First-principles data

Within PET-OMAD-S (machine-learned potential), TaNb5C6 (P-6m2) is found to have a shear modulus (VRH average) of 114.2 GPa, a polycrystalline Young's modulus (Hill) of 299.2 GPa, an elastic constant C11 of 428.1 GPa, an elastic constant C12 of 148.8 GPa, an elastic constant C13 of 157.9 GPa and an elastic constant C33 of 606.1 GPa.
InGaZnO4 (R3m) (+0.5% uniaxial strain along [11-20]) was studied in PBE+D3(BJ), where its electron effective mass m* equals 0.18 m₀. In the lab, unstrained InGaZnO4 (amorphous) shows an electron mass of 0.34 m_e.
Within PBE+SOC, ordered Ta0.5Nb1.5CN (Pmm2) (remark: doubtful: the k-mesh, or the interpolation on it, may be too coarse) is found to have a density of states N(E) averaged over approximately EF ± 0.2 eV of 0.455 states/eV per atom.
Within MS2, CaFe2O4 (I41/amd) is found to have a maximum site-projected spin moment of 1.039 μ_B. Experiment gives CaFe2O4 (Pnma) an ordered moment of 4 μB (for Fe, 4.2 K).
TiN was studied in LDA (remark: without LO-TO splitting), where its top zone-centre optical mode equals 553 1/cm.
Fe2RhCo (Cmmm) was studied in PBE, where its density of states N(E) averaged over approximately EF ± 0.2 eV equals 0.869 states/eV per atom, its spin polarization ratio near the Fermi energy equals -70.30 % and its maximum site-projected spin moment equals 2.942 μ_B.
In2GaAlSb4 (R3m) was studied in PBEsol, where its formation energy per atom equals -0.1 eV per atom.
Within LDA, alpha-MnS (at 12 gigapascals) (remark: not the ground state) is found to have a magnetic moment of 1.8 μB per atom.
delta-WN (P-6m2) (+3% biaxial strain in the (0001) plane) was studied in PBEsol, where its strain along the (0001) plane normal equals -2.123 %.
rhombohedral GaF3 was studied in PBE, where its mass density equals 4.214 g/cc, its nearest-neighbor distance averaged over all atoms equals 1.924 angstrom, its cell length a equals 5.102 angstrom, its cell parameter along the c axis equals 13.29 angstrom and its ⟨d⟩ from the Ga site to its 6 NNs equals 1.924 angstrom. Measurements on it find a density of 4.47 g/cm³ (rhombohedral) and a = 5, c = 12.97 Å (VF3 type).
Within MEAM (force field), L11 CoPt (R-3m) is found to have an average volume per atom of 14 Å3/atom. Experiment gives CoPt (P4/mmm) a volume of 13.34 Å³/atom (diffraction).
Within GFN1-xTB (tight binding), GeSi6C (Pm) is found to have an average volume per atom of 19 Å3/atom.
Within PBEsol, ZnAl2GeO6 (I4/m) is found to have a mass density of 4.479 g/cc, a nearest-neighbor distance averaged over all atoms of 1.859 angstrom, a cell length a of 5.650 angstrom, a cell parameter along the c axis of 6.689 angstrom and a ⟨d⟩ from the Al site to its 4 NNs of 2.033 angstrom.
Within PBEsol, Fe5Ni (C2/m) (+1.2% uniaxial strain along [010]) is found to have a calculated Eg of 0.0 eV.
Within PBE, InGa2Al3Sb6 (P31m) (-3.6% [0001] uniaxial strain, lateral dimensions fixed) (remark: doubtful: the gap is so narrow that the bands may be inverted) is found to have an electron effective mass m* of 0.09 m₀.
Within PBEsol, a freestanding sheet of CdI2 (strained +1.5% along both in-plane axes) is found to have an energy difference ΔE with respect to the unstrained lattice of 2.534 meV atom⁻¹ and an average in-plane stress σ2D (+ tensile, − compressive) of 0.510 N/m.
Within MACE-MPA-0 (machine-learned potential), RhCd2 (P4/mmm) (+1.6% biaxial strain in the (001) plane, other dimensions held) is found to have a frequency of the lowest Γ-point optical mode (negative values denote imaginary frequencies) of 81.07 1/cm.
In3Ga2BN6 (P3m1) (at 2.5 gigapascals) was studied in HSE06@PBE, where its calculated Eg equals 1.2 eV.
ordered WS1.5Te0.5 (Pmc21) (-3.6% axial strain in the [100] direction) was studied in r²SCAN+rVV10, where its hole conductivity effective mass (directional harmonic mean) equals 1.103 m₀.
Ca2HfSnO6 (Fm-3m) (at 4.5 gigapascals) was studied in optB88-vdW, where its calculated smallest valence-to-conduction band gap at the same k-point equals 4.080 eV.
Within PBEsol, In2GaAlS6 (P-6m2) (at 4 GPa) is found to have a frequency of the lowest Γ-point optical mode (negative values denote imaginary frequencies) of -123.0 1/cm.
Ga4Al3P7 (R3m) (R3m order with 29% unlike pairs) was studied in PBE, where its calculated smallest valence-to-conduction band gap at the same k-point equals 1.733 eV.
Mg3ZnO4 (P4/mmm) was studied in HSE06@PBE, where its calculated smallest valence-to-conduction band gap at the same k-point equals 5.283 eV.
Within PET-MAD-S 1.6 (machine-learned potential), Cu2ZnSnSe4 (I-42m) (+1% biaxial strain in the (100) plane) (remark: without LO-TO splitting) is found to have a top zone-centre optical mode of 214 1/cm. Experiment gives unstrained Cu2ZnSnSe4 (I-4) a highest zone-centre phonon of 236 cm⁻¹ (powder, Raman).